NaInO2 (No. 166) | r2SCAN (remark: without LO-TO splitting) | highest zone-center phonon: 493 cm-1
BeICl (No. 15) | r2SCAN+rVV10 | bulk modulus: 12 GPa
Cs2Mo3O9(TeO3) (No. 173) | r2SCAN, for one domain at 0 K | size of the longitudinal piezoelectric coefficient d along c: 23.4 pC/N
HgF2·2H2O (C2/m) | the Bethe-Salpeter equation (on r2SCAN's bands) | total oscillator strength of the first bright exciton: 0.33 per nm³ | height of the lowest singlet exciton above the lowest triplet: 853.6 meV | binding energy of the lowest singlet exciton by the Bethe-Salpeter equation: 1.072 eV | height of the first bright exciton above the lowest singlet: 683 meV
K3VO4 (No. 121) | HSE06 | calculated least direct gap: 5.26 eV
CaMg4Pb2Ge (P4/mmm) | r2SCAN | volume: 26 Å³/atom
SmN (No. 225) | self-consistent phonons (a learned potential corrected by PBEsol, on DFT's structure as the potential relaxed it when warm) | volume at 300 K by SCPH in a potential corrected to PBEsol: 15.90 Å³ per atom | anharmonicity σ at 300 K by SCPH as relaxed by a learned potential corrected to PBEsol: 0.22 [experiment: volume = 15.89 Å³/atom (diffraction)]
Ti6PtTe (Pm-3) | anisotropic Eliashberg theory in PBEsol | superconducting temperature by anisotropic Eliashberg theory: 0.1 K
Ti2MoB2 (No. 127) | r2SCAN | magnetic moment: 0.0 μB/atom
HfWAl (Imma) | a learned potential, quasi-harmonic to first order, on a structure that the potential relaxed and DFT didn't | thermal expansion along c at 300 K by a learned potential: 7.5 10⁻⁶/K
PbO (No. 198) | r2SCAN | electronic permittivity by r2SCAN: 6.14
In2TeSe2 (No. 160) | r2SCAN+rVV10 | volume: 30 Å³/atom